Formula & Symmetry & Case & Theory & Remark & Result & measured \\
\hline
SrCaBr3Cl & R3m & - & DFT-PBE & - & density 3.558 g/cm³; mean distance to the nearest neighbour 3.038 Å; lattice constant a 5.118 Å; lattice constant c 24.86 Å; mean distance from Cl to its 4 nearest neighbours 3.096 Å; mean distance from Br to its 4 nearest neighbours 3.136 Å & - \\
GeBi$_2$Te$_4$ & - & Cd substitutional on Bi (Cd$_{Bi}$) (site 2 of 2) in a sheet, 1-in-8 replacement & DFT-r2SCAN & doubtful & net spin moment of the cell 0.333 μB; largest spin moment on one atom 0.027 μB & - \\
hcp nickel & P6$_3$/mmc, No. 194 & (0001) surface, slab thickness = 10.0 Å & DFT-PBEsol & - & mean distance to the nearest neighbour 2.432 Å; distance between the film's outermost nuclei 7.974 Å; shortest distance between two atoms 2.429 Å & - \\
ordered Hf$_{0.25}$Ti$_{0.75}$O$_2$ & Immm, No. 71 & - & DFT-PBE & - & lattice constant a 6.075 Å; lattice constant b 6.625 Å; lattice constant c 6.678 Å & - \\
tungsten hemiboride & I4/mcm, No. 140 & (101) surface, slab thickness = 7.3 Å & SevenNet-l3i5 (machine-learned potential) & - & surface energy 3.59 J/m² & - \\
PtPdTe$_4$ & P2$_1$/c, No. 14 & (001) surface, slab thickness = 6.6 Å & DFT-PBE & doubtful: it includes the strain energy of another functional's geometry & surface energy 0.08 J/m² & - \\
TiCrI$_6$ & R3, No. 146 & sheet, 1-layer & PBE+D3(BJ) & - & mean distance to the nearest neighbour 2.744 Å; height between the outermost atoms 3.179 Å; lattice constant a 6.905 Å & - \\
ordered ZnSe$_{0.4}$Te$_{0.6}$ & R3m, No. 160 & - & Stillinger-Weber (force field) & - & lowest optical phonon at the zone centre (negative if imaginary) 35.52 cm⁻¹ & - \\
ZrTiCoSi$_2$ & I-4m2, No. 119 & (100) surface, slab thickness = 5.6 Å & DFT-r2SCAN & - & net magnetic moment 0.39 μB per atom & - \\
orthorhombic magnesium silicon nitride & - & neutral Mg self-interstitial (Mg$_{i}$), supercell of 32 atoms & PBE0+D4 & - & calculated widest gap near the Fermi level 2.901 eV; calculated gap between filled and empty levels 2.416 eV & undoped MgSiN2 (wurtzite-type superstructure, orthorhombic, Pna21): band gap = 5.6 eV (powder, X-ray absorption and emission spectroscopy) \\
Au$_3$In & Pmmn, No. 59 & - & DFT-PBE & doubtful: it includes the strain energy of another functional's geometry & formation energy -0.10 eV per atom & - \\
tetragonal tin monophosphide & - & (110) surface, slab thickness = 10.8 Å & DFT-PBEsol & - & mean distance to the nearest neighbour 2.623 Å; distance between the film's outermost nuclei 8.107 Å; shortest distance between two atoms 2.609 Å & - \\
2H-tantalum disulphide & - & neutral interstitial N (N$_{i}$), supercell of 24 atoms & PBE+D3(BJ) & - & largest shift of a host atom 0.765 Å & - \\
Sr2RuSnO6 & I4/m & nitrogen on the oxygen site (N_O) (4-fold site), x_N = 8.33% & DFT-PBE & not the ground state & density of states within about 0.4 eV of the Fermi level 0.417 states/eV per atom; largest spin moment on one atom 1.470 μB & - \\
monoclinic hafnium(IV) oxide & - & (010) surface, slab thickness = 10.3 Å & revPBE & doubtful: it includes the strain energy of another functional's geometry & surface energy 2.40 J/m² & - \\
InGaAsSb & P3m1, No. 156 & Se substitutional on Sb (Se$_{Sb}$), 1-in-9 replacement & PBE+D3(BJ) & doubtful: it includes the strain energy of another functional's geometry & substitution energy -0.34 eV & - \\